Computed values

Formula	Space group	System	Functional	Remark	Result	experiment
Zr4BN3	Pm-3m, cubic	-	hybrid DFT (HSE06)	-	density of states within about 0.2 eV of the Fermi level 0.240 states/eV per atom	-
PtTi3	Pm-3n, cubic	+1.5% shear strain between [001] and [110]	revTPSS	-	density of states within about 0.2 eV of the Fermi level 1.240 states/eV per atom	-
NiAsS	Pmn2_1, orthorhombic	-	HSE03+SOC	-	computed band gap 0.0 eV	-
Ga5P3Sb2	R3m	-	DFT (r2SCAN)	-	volume 24 Å³/atom	-
Cd2MgSe3	Cmc2_1, orthorhombic	-	DFT (r2SCAN)	-	volume 28 Å³/atom	-
GaNi2Pd	P4/mmm, tetragonal	-1.6% biaxial strain in the (110) plane	DFT-PBEsol	-	density of states within about 0.2 eV of the Fermi level 0.917 states/eV per atom; mean Fermi velocity 2.581 10⁵ m/s; spin polarisation near the Fermi level -36.72 %; largest spin moment on one atom 0.321 μB; energy relative to the unstrained cell 6.841 meV/atom; mean in-plane stress, positive in tension -5.561 GPa	-
WHfAg2O6	R-3, rhombohedral	-	DFT-PBEsol	-	mean electronic relative permittivity 7.326; long-wavelength refractive index (mean over directions) 2.707; birefringence (extraordinary less ordinary index) -0.005	-
TaWMo2N4	Pmm2	-	vdW-DF-cx	-	density of states within about 0.2 eV of the Fermi level 0.472 states/eV per atom	-
Cu2ZnSiS3Te	Cm	-	DFT-PBEsol	-	energy of formation -0.4 eV/atom	-
Zn2PbCs2Se3S	Cm, monoclinic	-	DFT (r2SCAN)	-	volume 30 Å³/atom	-
KPN2	Fd-3m	-	PET-OMat-S (machine-learned potential)	without LO-TO splitting	top optical phonon 1265 cm-1	-
VPd7	I4/mmm	-	PET-OMAD-S (machine-learned potential)	-	shear modulus (Hill average) 68.57 GPa; Young's modulus (Hill average) 184.1 GPa; elastic constant C11 254.6 GPa; elastic constant C12 163.9 GPa; elastic constant C13 165.7 GPa; elastic constant C33 253.7 GPa	-
CdMgO2	R-3m, rhombohedral	+2% biaxial strain in the (0001) plane, other dimensions held	MS2	-	computed band gap 1.4 eV	-
omega-Nb	-	-	vdW-DF-cx	-	volume 18 Å³/atom	Nb (Im-3m): volume 18.07 Å³/atom (diffraction)
TiSi6C7	R3m, rhombohedral	-	PET-OMAD-S (machine-learned potential)	-	shear modulus (Hill average) 122.1 GPa; Young's modulus (Hill average) 304.8 GPa; elastic constant C11 424.1 GPa; elastic constant C12 109.0 GPa; elastic constant C13 69.84 GPa; elastic constant C33 473.6 GPa	-
MnP-type NiSi	Pnma, orthorhombic	+1% uniaxial strain along [100]	DFT-PBEsol	without LO-TO splitting	top optical phonon 413 cm-1	NiSi (Pnma): highest zone-centre phonon 398 cm⁻¹ (film, Raman scattering at room temperature)
Zr2HfSSe5	P3m1, trigonal	-	rVV10	-	computed smallest direct gap 1.066 eV	-
CaOBr	C2/m, monoclinic	-	mBEEF	doubtful	hole mass (harmonic mean over directions) 3.232 m_e	-
YGaK2O4	P2/m, monoclinic	-	DFT-PBEsol	-	computed band gap 2.5 eV	-
TaScO4	Cmc2_1, orthorhombic	-	SevenNet-l3i5 (machine-learned potential)	-	volume 13 Å³/atom	-
Sc6Sn2SiTe3	C2/m	at 1 GPa	DFT (r2SCAN)	-	lowest optical phonon at the zone centre (negative if imaginary) 75.84 cm⁻¹	-
CuGe2Sb3	Cm, monoclinic	-	hybrid DFT (HSE06)	-	computed band gap 0.0 eV	-
zinc-blende SiGe	F-43m	+0.75% uniaxial strain along [110]	DFT (LDA)	-	computed smallest direct gap 1.368 eV	-
CaCu2Zn2	I4/mmm	-	HSE12s	-	lowest optical phonon at the zone centre (negative if imaginary) 81.25 cm⁻¹	-